Calculated properties

MnFeBr4, nanosheet, +4% uniaxial strain in its plane, at right angles to a shortest lattice vector, other dimensions held; PBE; magnetization M 1.50 μB per atom
Co (Fd-3m, #227); WC; magnetization M 1.72 μB per atom; vs observed: Co (P63/mmc): saturation moment per atom 1.72 μB (single crystal, Magnetization curves down to 2.4 K)
InMnO3 (Pnma); PBEsol; magnetization M 0.80 μB per atom
CrNbS2Se2 (P2/m, #10), -1.2% uniaxial strain along [010]; vdW-DF2; magnetization M 0.43 μB per atom
TiYAl2O6 (P-3m1), +6.75% shear strain between [1-100] and [0001]; LDA; magnetization M 0.10 μB per atom
HfRuVN3 (I4mm, #107); LDA; magnetization M 0.08 μB per atom
V2STe3 (P-3m1, #164), on the lattice of Mo2STe3; PBEsol; magnetization M 0.24 μB per atom
Fe3SeO6 (R3), on the lattice of Fe3SO6; rSCAN; magnetization M 0.40 μB per atom